{"compound": "Ca2MgN6C6O6", "space_group": "R-3", "method": "r2SCAN meta-GGA", "remark": "doubtful", "electron band mass [m_0]": 2.15}
{"compound": "tetragonal GeSiC2", "space_group": "P-4m2, tetragonal", "system": "under 2 GPa pressure", "method": "GLLB-SC", "calculated energy band gap [eV]": 2.57}
{"compound": "tetragonal AlMnSi", "space_group": "I4mm, tetragonal", "method": "PET-OMat-S (machine-learned potential)", "second-order elastic constant C44 [GPa]": 182.7, "polycrystalline Poisson's ratio ν (Hill average)": 0.206, "vL (polycrystal) [km s⁻¹]": 8.393, "speed of sound (shear waves, polycrystal) [km s⁻¹]": 5.106, "elastic-constant Debye temperature TD [K]": 730.1}
{"compound": "3R-silver gallium oxide", "system": "-3% (0001) biaxial strain, out-of-plane dimension fixed", "method": "DD-r2SCANH", "calculated minimum direct energy gap [eV]": 3.766, "measured": "unstrained AgGaO2 (Pna21): band gap = 2.2 eV (powder)"}
{"compound": "rhombohedral BiInTe2", "space_group": "R3m, rhombohedral", "method": "MACE-MPA-0 (machine-learned potential)", "remark": "without LO-TO splitting", "highest-frequency Γ mode without LO–TO splitting [cm^-1]": 123}
{"compound": "rhombohedral CrZnF6", "space_group": "R-3, rhombohedral", "method": "PBEsol+SOC", "highest spin moment of any atom [μ_B]": 1.898, "maximum on-site orbital magnetic moment (absolute value) [μ_B]": 0.145}
{"compound": "AgNCO", "space_group": "Cmcm", "system": "-1% biaxial strain in the (100) plane", "method": "rVV10", "strain energy per atom [meV atom⁻¹]": 0.183, "average in-plane stress (σxx + σyy)/2 (tensile > 0) [GPa]": -0.184}
{"compound": "monoclinic Pt10RhIr", "space_group": "C2/m, monoclinic", "system": "+4.5% (001) biaxial strain, out-of-plane dimension fixed", "method": "r2SCAN+SOC", "electronic density of states near the Fermi level (within about 0.4 eV) [states/eV per atom]": 1.529}
{"compound": "Ti3Co2Ir3", "space_group": "P-62m", "system": "-3.6% uniaxial strain along [0001], other dimensions held", "method": "AM05", "calculated energy band gap [eV]": 0.00}
{"compound": "triclinic BiSbP2S2", "space_group": "P1, triclinic", "method": "RS-DDH", "calculated energy band gap [eV]": 1.14}
{"compound": "tetragonal Ni2NbSi2", "space_group": "I4/mmm, tetragonal", "system": "keeping the ZrNi2Si2 lattice", "method": "DFT (PBEsol)", "electronic density of states near the Fermi level (within about 0.2 eV) [states/eV per atom]": 0.563}
{"compound": "tetragonal SnZrSc", "space_group": "I4mm, tetragonal", "method": "OFR2", "remark": "doubtful: it relaxed to a cell whose proportions differ from the given one's by over 8%", "ΔEf [eV per atom]": -0.41}